Calculated properties

Calculations on PtNiCu6 (P4/mmm) with DFT-PBE yield a minimum optical phonon frequency ω_min at the Γ point (imaginary modes negative) of 99.29 1/cm.
Calculations on alpha-AlF3 (+2.25% shear strain between [1-100] and [11-20]) with GW (G0W0 from PBE) yield a computed energy gap of 12.50 eV. As measured, unstrained AlF3 (R-3c) has a band gap of 11.0 eV (approximate value).
With DFT-r2SCAN, we obtain for Na2Si2O5 (Ccc2) (remark: doubtful) a hole eff. mass (directional harmonic avg.) of 4.024 m_e.
With DFT-HSE06, we obtain for NaMnH3 (Pm-3m) (-1.5% biaxial strain in the (111) plane) (remark: not the ground state) a net magnetization of 0.00 Bohr magnetons per atom.
With DFT-PBEsol, we obtain for Si2GeN4 (P2_1/m, No. 11) (-1% uniaxial strain along [010]) a m_e* of 0.43 m_e.
Calculations on InLa3C (Pm-3m, No. 221) with DFT-PBE yield a DOS near E_F (about ±0.2 eV) of 0.722 states/eV per atom.
Calculations on ordered W0.75Mo0.25O3 (Pmm2, No. 25) with DFT-PBEsol yield a unit cell dimension a of 5.302 Å, a lattice constant b of 10.60 Å, a c-axis length of 3.956 Å, a calculated density of 6.267 g/cm³ and an average distance from each atom to its closest neighbor of 1.818 Å.
With DFT-r2SCAN, we obtain for trigonal Cs3Sb2Br9 (+2% uniaxial strain along [1-100]) an atomic volume of 38.9 Å3/atom. In experiments on unstrained Cs3Sb2Br9 (P-3m1), the volume is 37.80 Å³/atom (diffraction).
Calculations on Sc2GeSiO7 (Cm, No. 8) with DFT-PBEsol (remark: without LO-TO splitting) yield a top zone-centre optical mode of 1072 1/cm.
With AM05, we obtain for Ni2CoFe (R-3m, No. 166) an atomic volume of 10.5 Å3/atom.
Calculations on L12 Ga3Lu (+4.5% uniaxial strain along [111]) with optB88-vdW yield an atomic volume of 19.1 Å3/atom. In experiments on unstrained Ga3Lu (Pm-3m), the volume is 18.11 Å³/atom (diffraction).
Calculations on an ultrathin sheet of CuLiBr2 with GLLB-SC yield a computed minimum direct band gap of 5.009 eV.
Calculations on GaScLa2O6 (Fm-3m, No. 225) with LAK yield a computed minimum direct band gap of 3.650 eV.
With PET-OMAD-S (machine-learned potential), we obtain for TaGaC2 (P6_3mc, No. 186) (remark: without LO-TO splitting) a top zone-centre optical mode of 806 1/cm.
Calculations on SbPbS2 (P63/mmc) with DFT-PBEsol yield a ΔE_f of -0.10 eV per atom.
With DFT-PBEsol, we obtain for Au2LiLa3O6 (C2/m, No. 12) an atomic volume of 18.6 Å3/atom.
With DFT-r2SCAN, we obtain for C15 Zn2Mg (-3% biaxial strain in the (001) plane, other dimensions held) an average distance from each atom to its closest neighbor of 2.640 Å, a min. Zn–1NN distance of 2.494 Å and a longest Zn bond length in the first coordination shell of 2.533 Å.
With DFT-PBEsol, we obtain for Cd5MgSe3Te3 (P3m1, No. 156) (+1% uniaxial strain along [0001], other dimensions held) (remark: doubtful: the gap is so narrow that the bands may be inverted) a m_e* of 0.06 m_e.
Calculations on GeSb2S2Te2 (R3m, No. 160) (+3% biaxial strain in the (0001) plane) with rVV10 yield a computed energy gap of 0.45 eV.
Calculations on Na2BiSbO6 (R3) (-0.5% biaxial strain in the (0001) plane) with PBE0@PBE yield a computed minimum direct band gap of 4.082 eV.
Calculations on HgZnMg2STe3 (Pmm2, No. 25) with DFT (LDA) yield a computed energy gap of 0.58 eV.
Calculations on TiZrHf2O8 (Pmm2, No. 25) (at 4.5 GPa) with WC yield a computed energy gap of 2.73 eV.
With DFT-r2SCAN, we obtain for V2Mn2MgO8 (Amm2, No. 38) a largest local spin magnetic moment μ_spin of 4.490 μ_B.
Calculations on MnZr3Hf4 (Pmm2, No. 25) (+3.38% shear strain between [001] and [010]) with DFT (LDA) yield a DOS near E_F (about ±0.2 eV) of 1.073 states/eV per atom, a near-E_F spin polarization of 4.19 % and a largest local spin magnetic moment μ_spin of 3.069 μ_B.
With DFT-PBE, we obtain for bcc Sr a unit cell dimension a of 4.751 Å, a calculated density of 2.713 g/cm³ and an average distance from each atom to its closest neighbor of 4.115 Å. In the lab, Sr (Im-3m) shows a = 4.87 Å (β, bcc, phase stable above 547 C) and a density of 2.52 g/cm³ (γ, bcc, high-temperature phase, actual measurement temperature unclear).
With SevenNet-0 (machine-learned potential), we obtain for Ta3RuO8 (R-3, No. 148) a ΔE_f of -2.24 eV per atom.
With rSCAN, we obtain for ordered Hf0.25Ti0.75Si (Pm, No. 6) a DOS near E_F (about ±0.2 eV) of 0.267 states/eV per atom.
Calculations on NbBiBr8 (C2/m, No. 12) (+1.5% biaxial strain in the (001) plane, other dimensions held) with DFT (LDA) yield an energy relative to the unstrained structure of 2.639 meV atom⁻¹ and a mean biaxial stress (tension positive) of 0.948 GPa.
With DFT-PBE, we obtain for InSbO2S2 (Cmmm, No. 65) an atomic volume of 18.1 Å3/atom.
Calculations on cubic ZrPbO3 (Pm-3m, No. 221) with PET-OMAD-S (machine-learned potential) yield a longitudinal acoustic velocity (polycrystalline average) of 5.672 km/s, a transverse elastic wave velocity in the polycrystal of 3.064 km/s and a θ_D from the mean sound velocity of 420.6 K.
With DFT (LDA), we obtain for FeMgO2 (P4/mmm, No. 123) (remark: doubtful: it includes the strain energy of another functional's geometry) a ΔE_f of -1.91 eV per atom.
With PET-OMat-S (machine-learned potential), we obtain for SnSi5 (P3m1) a ΔE_f of 0.11 eV per atom.